When a (100)-oriented surface of tetragonal WRuO4 (tungsten ruthenium oxide) (P-42_1m) (9.5 Å thick film) is calculated with r2SCAN meta-GGA, the calculated minimum direct band gap is 0.534 eV.
When the wolframite-type zinc tungstate (010) surface (11.4 Å thick film) is calculated with HSE06@PBE, the calculated minimum direct band gap is 4.988 eV.
We ran GGA-PBE on trigonal AlB2P3 (P3m1) and found that its calculated minimum direct band gap is 1.477 eV.
When a (110) film of InP (about 12 Å thick, with As for the outermost P) is calculated with DFT-LDA, the calculated minimum direct band gap is 0.921 eV.
We ran r2SCAN+rVV10 on a (11-20)-oriented surface of hexagonal SrCaO2 (strontium calcium oxide) (P-6m2) (8.5 Å thick film) and found that its calculated minimum direct band gap is 1.276 eV.
We ran RPBE on the tetragonal SnSiO4 (100) surface (P-42_1m) (6.8 Å thick film) and found that its calculated minimum direct band gap is 1.902 eV.
We ran PBE+rVV10L on WSeTe (P63mc) and found that its calculated minimum direct band gap is 1.374 eV.
When bulk As2Se3 (phase not stated) is measured, the smallest direct gap is 2.2 eV (single crystal, optical absorption and photoconduction). When a free-standing 2D crystal of monoclinic arsenic triselenide (C2/m) (3-layer slab) is calculated with HSE06 hybrid DFT, the calculated minimum direct band gap is 1.203 eV.
When a (010)-oriented surface of orthorhombic Hf3TiO8 (hafnium titanium oxide) (Immm) (10.0 Å thick film) is calculated with HSEsol, the calculated minimum direct band gap is 3.799 eV.
We ran GGA-PBEsol on TiSiO4 (Pmn21) and found that its calculated minimum direct band gap is 1.599 eV.
We ran PBE0@PBE on orthorhombic BaHfTe3 (barium hafnium telluride) (Pnma) and found that its calculated minimum direct band gap is 1.499 eV.
When CsH (Fm-3m) is measured, the band gap is 4.4 eV (at zero pressure). When the B2 cesium hydride (110) surface (13.6 Å thick film) is calculated with GGA-PBEsol, the calculated minimum direct band gap is 2.499 eV.
When half-Heusler MgLiAs is calculated with HSE06@PBE, the calculated minimum direct band gap is 2.481 eV.
We ran HSE06@PBE on the tetragonal SnCO4 (100) surface (I-4) (9.7 Å thick film) and found that its calculated minimum direct band gap is 3.896 eV.
As measured, ZnSe0.5Te0.5 (alloy, F-43m) has a band gap of 2.3 eV. When trigonal Zn2SeTe (P3m1) is calculated with HSE06@PBE, the calculated minimum direct band gap is 1.470 eV.
Experiment gives bulk InN (zincblende, F-43m) a band gap of 0.61 eV (direct). We ran r2SCAN+D3(BJ) on the (110) surface of InN (F-43m) (7.1 Å film) and found that its calculated minimum direct band gap is 0.825 eV.
When monoclinic HfSn2Se6 (hafnium tin selenide) (C2/m) is calculated with PBE0@PBE, the calculated minimum direct band gap is 1.767 eV.
We ran DFT-LDA on a (11-20)-oriented surface of rhombohedral Pb4SnSe5 (lead tin selenide) (R-3m) (4.4 Å thick film) and found that its calculated minimum direct band gap is 1.315 eV.
We ran HSE06@PBE on a free-standing 2D crystal of monoclinic Sb4Se3Te3 (Pm) (1 monolayer) and found that its calculated minimum direct band gap is 1.237 eV.
When C (Fd-3m) is measured, the smallest direct gap is 7.3 eV (diamond, 298 K). We ran GGA-PBE on diamond (carbon) and found that its calculated minimum direct band gap is 5.620 eV.
Experimentally, bulk CuAlTe2 (I-42d) has a band gap of 2.06 eV (approximate). When the (110) surface of CuAlTe2 (I-42d) (4.2 Å film) is calculated with HSE06 hybrid DFT, the calculated minimum direct band gap is 2.616 eV.
When orthorhombic MgZnHgTe3 (magnesium zinc mercury telluride) (Imm2) is calculated with GGA-PBE, the calculated minimum direct band gap is 0.969 eV.
Experimentally, bulk ZnSe (cubic, F-43m) has a band gap of 2.6 eV. We ran GGA-PBE on the (110) surface of zinc-blende ZnSe (F-43m) (16.2 Å film) and found that its calculated minimum direct band gap is 1.537 eV.
We ran HSE06@PBE on a (11-20)-oriented surface of trigonal MgIn2HfO6 (magnesium indium hafnium oxide) (P-3m1) (3.5 Å thick film) and found that its calculated minimum direct band gap is 3.589 eV.
In experiments on bulk InGaP2 (alloy, F-43m), the band gap is 1.9 eV (295 K). When a (110)-oriented surface of orthorhombic InGaP2 (indium gallium phosphide) (Pmn2_1) (3.6 Å thick film) is calculated with PBE0@PBE, the calculated minimum direct band gap is 1.551 eV.
When bulk LiGaS2 (Pna21) is measured, the band gap is 3.93 eV (300 K, optical absorption). When the trigonal lithium thiogallate (10-10) surface (P-3m1) (12.2 Å thick film) is calculated with HSE06@PBE, the calculated minimum direct band gap is 2.491 eV.
When the rhombohedral Al4GaAs4Sb (11-20) surface (R3m) (8.3 Å thick film) is calculated with GGA-PBE, the calculated minimum direct band gap is 1.277 eV.
When the cubic lithium hydride (110) surface (Fm-3m) (12.6 Å thick film) is calculated with rSCAN, the calculated minimum direct band gap is 3.415 eV.
In experiments on bulk InS (β, orthorhombic), the smallest direct gap is 2.58 eV. We ran HSE06 hybrid DFT on a sheet of InS (P63/mmc) (2 layers) and found that its calculated minimum direct band gap is 2.339 eV.
As measured, CdI2 (P63mc) has a smallest direct gap of 3.8 eV (at an unstated temperature, by optical reflectivity, on a single crystal). When 4H-cadmium iodide (P6_3mc) is calculated with r2SCAN+D3(BJ), the calculated minimum direct band gap is 2.816 eV.
We ran PBE0@PBE on zinc-blende SiGe (F-43m) and found that its calculated minimum direct band gap is 3.182 eV.
Measurements on bulk CdS (sphalerite, F-43m) find a band gap of 2.42 eV (298 K). We ran DFT-LDA on a (110)-oriented surface of hawleyite (cadmium sulfide) (6.2 Å thick film) and found that its calculated minimum direct band gap is 1.606 eV.